First-principles data

Measurements on CdTe (P63mc) find a band gap of 1.47 eV (film, UV-Vis absorption). According to DFT (PBE), wurtzite CdTe [P63mc] has a calculated smallest direct gap of 0.615 eV.
According to DFT (PBEsol), AlYN2 [P3m1] (using the InAlN2 cell parameters) has a calculated smallest direct gap of 2.548 eV.